First-principles data

formula	space group	system	theory	remark	result	experiment
orthorhombic ordered MoAs0.5P0.5	#31	-	HSE	-	cell volume per atom 15.0 Å^3/atom	-
cubic NaRa2O6Br	#225	-	r²SCAN	-	minimum optical phonon frequency ω_min at the Γ point (imaginary modes negative) 93.93 1/cm	-
tetragonal silver indium telluride (AgInTe2)	#115	-	PET-OMat-S (machine-learned potential)	-	Tr(κ_L)/3 at 300 K 2.400 W/m·K; lattice thermal conductivity perpendicular to the c axis at 300 K 2.540 W/m·K; c-axis κ_lat at 300 K 2.120 W/m·K; isotropic average of the lattice thermal conductivity tensor at 300 K in the absence of isotopic disorder 2.409 W/m·K	AgInTe2 (chalcopyrite, I-42d): thermal conductivity 0.8 W/(m K) (polycrystal, total thermal conductivity), thermal conductivity 0.015 W/(cm K), thermal conductivity 1.55 W/(m K)
rhombohedral MnAlH6	#148	-	HSE	doubtful: it relaxed to a cell whose proportions differ from the given one's by over 8%	net magnetic moment μ 0.50 μB/atom	-
Zr6AuGa	Pm-3	-	WC	doubtful: it includes the strain energy of another functional's geometry	ΔH_f -0.38 eV per atom	-
tetragonal Pd2PtAu	#123	-	r²SCAN	-	cell volume per atom 15.6 Å^3/atom	-
tetragonal Pt3P2	#115	-	BEEF-vdW	-	ΔH_f -0.22 eV per atom	-
trigonal SrMoF6	#149	(11-20) biaxial strain, ε_∥ = +1.6%, ε_⊥ = 0	HSE	-	highest spin moment of any atom 1.272 μB	-
monoclinic Bi3SbS4Te2	#8	-	GAM	-	conduction-band effective mass 0.24 m0	-
AgPN2	I-42d	at 16 GPa	GGA-PBEsol	-	cell volume per atom 10.2 Å^3/atom	-
tetragonal Nb4C3N	#123	-	PET-MAD-S 1.6 (machine-learned potential)	-	minimum optical phonon frequency ω_min at the Γ point (imaginary modes negative) 58.89 1/cm	-
CsCl-type ruthenium monosilicide	#221	-	HISS	without LO-TO splitting	ω_max(Γ) 234 1/cm	-
hexagonal InFeO3	#194	under 3 GPa	DFT-LDA	not the ground state	net magnetic moment μ 0.54 μB/atom	-
wurtzite cadmium oxide	#186	-	DFT-LDA	-	cell volume per atom 15.6 Å^3/atom	CdO (Fm-3m): volume 12.95 Å³/atom (diffraction)
Hf3N4	C2/m	-	r²SCAN	-	crystal density 10.79 g cm⁻³; average nearest-neighbor distance ⟨d_NN⟩ 2.143 Å; length of lattice vector a 10.54 Å; lattice parameter b 3.192 Å; length of lattice vector c 5.615 Å; ∠(a, c) of the conventional cell 105.5 °	Hf3N4 (cubic (c-Hf3N4), I-43d): density 13.06 g/cm³
tetragonal Zr2RuIn	#123	under 4 GPa	GGA-PBEsol	-	electronic DOS in a window of about ±0.2 eV centered on the Fermi energy 0.783 states/eV per atom; ⟨v_F⟩ 2.735 10⁵ m/s	-
tetragonal ordered Hf0.5Ti0.5Au	#99	-0.75% biaxial strain parallel to (001)	PET-MAD-S 1.6 (machine-learned potential)	-	cell volume per atom 18.0 Å^3/atom	-
Rh2Ni3	Immm	-0.5% biaxial strain in the (100) plane	PBEsol+DMFT	-	highest long-lived on-site d-electron moment in the paramagnetic (PM) phase 0.253 μB; largest equal-time local magnetic moment of any d shell 1.264 μB; quasiparticle mass enhancement 1.655	-
trigonal CaAg2Se2	#164	-	MACE-MPA-0 (machine-learned potential)	-	isotropic shear modulus μ (Hill approximation) 20.23 GPa; Young's modulus (Voigt–Reuss–Hill average) 53.42 GPa; second-order elastic constant C11 76.98 GPa; second-order elastic constant C12 40.05 GPa; second-order elastic constant C13 32.62 GPa; second-order elastic constant C33 81.54 GPa	-
tetragonal Ti3Mo2Co	#123	-	GGA-PBEsol	-	net magnetic moment μ 0.04 μB/atom	-
SnSi3	Imm2	-	GGA-PBEsol	-	cell volume per atom 23.2 Å^3/atom	-
tetragonal GaAl2BN4	#82	under 8 GPa	r²SCAN	-	cell volume per atom 9.1 Å^3/atom	-
trigonal ScAgS2	#164	-	PET-OMAD-S (machine-learned potential)	without LO-TO splitting	ω_max(Γ) 320 1/cm	-
cubic Zr3MnO	#221	-3% strain applied along the [110] axis	r2SCAN+rVV10	-	electronic DOS in a window of about ±0.2 eV centered on the Fermi energy 0.702 states/eV per atom; spin polarization around the Fermi energy -29.89 %; highest spin moment of any atom 4.061 μB; strain-induced change in total energy 7.687 meV atom⁻¹; uniaxial stress σ (positive in tension) -4.752 GPa	-
tetragonal CoNiZn2	#123	-	DFT-LDA	-	electronic DOS in a window of about ±0.2 eV centered on the Fermi energy 0.611 states/eV per atom; ⟨v_F⟩ 3.034 10⁵ m/s	-
VGeAs	I4mm	-	optB88-vdW	-	electronic DOS in a window of about ±0.2 eV centered on the Fermi energy 0.639 states/eV per atom; ⟨v_F⟩ 3.227 10⁵ m/s	-
rhombohedral BaRh2As	#166	fixed BaRh2Sb cell	r2SCAN+rVV10	-	electronic DOS in a window of about ±0.2 eV centered on the Fermi energy 0.375 states/eV per atom; ⟨v_F⟩ 4.239 10⁵ m/s	-
tetragonal CaSnTe2	#123	-	PET-MAD-S 1.6 (machine-learned potential)	-	second-order elastic constant C44 15.44 GPa; Poisson's ratio (Voigt–Reuss–Hill average) 0.253; longitudinal wave velocity of the polycrystalline aggregate 3.740 km/s; shear sound speed (polycrystalline) 2.151 km/s; elastic Debye temperature θ_D 223.2 K	-
tetragonal CsRbGeCl4	#107	-	HSE	-	Γ-point frequency of the computational cell's topmost phonon branch 209.3 1/cm	-
chalcopyrite silver thiogallate	#122	-0.75% strain applied along the [001] axis	HSE	-	cell volume per atom 21.7 Å^3/atom	unstrained AgGaS2 (I-42d): volume 21.15 Å³/atom (diffraction)
SrCd2H6	P-31m	-	AFQMC	-	cohesive energy per atom 1.961 eV per atom	-
MgB2GeN4	I-42m	at 16 GPa	CHGNet 0.3.0 (machine-learned potential)	-	cell volume per atom 8.1 Å^3/atom	-